| compound | symmetry | case | method | volume per atom [A^3/atom] | experiment |
|---|---|---|---|---|---|
| monoclinic NbWRu₂Ni₄Si₁₀ | C2 | at 4.5 GPa | SevenNet-0 (machine-learned potential) | 14 | - |
| hexagonal TaNbC₂ | P-6m2 | - | r2SCAN | 11 | - |
| monoclinic Ca₂Pt₂GaSn₃ | Cm | at 0.5 GPa | HSE12s | 22 | - |
| tetragonal In₂SbAs | P-4m2 | uniaxial [110] strain of +0.5% | PBEsol | 31 | - |
| C5H9Cl4Hg2NO2 | P1 | - | r2SCAN+D3(BJ) | 13 | volume = 13.73 Å³/atom (293 K, diffraction) |
| triclinic NiPtIr₁₂ | P-1 | - | PET-OMat-S (machine-learned potential) | 14 | - |
| tetragonal Pb₄GeSTe₄ | I4mm | - | PBEsol | 31 | - |
| Co3Ni3In2 | R3m | - | PET-OMat-S (machine-learned potential) | 13 | - |
| hexagonal YHf₃N₄ | P6₃/mmc | - | PBEsol | 12 | - |
| trigonal TiW₃S₇Se | P3m1 | - | r2SCAN+D3(BJ) | 18 | - |
| rhombohedral Co₂Ni₂Cu | R3m | - | EAM (force field) | 11 | - |
| double perovskite Ba2CdWO6 | Fm-3m | - | AM05 | 15 | - |
| cubic Nb₆InGa | Pm-3 | uniaxial [111] strain of +1.2% | r2SCAN | 18 | - |
| Ag2ZnGeSe4 | I-42m | - | PBEsol | 24 | - |
| orthorhombic Mg₃GeS₂Se₂ | Cmmm | - | PBEsol | 19 | - |
| orthorhombic TaPt₂Pd | Pmmn | - | r2SCAN | 15 | - |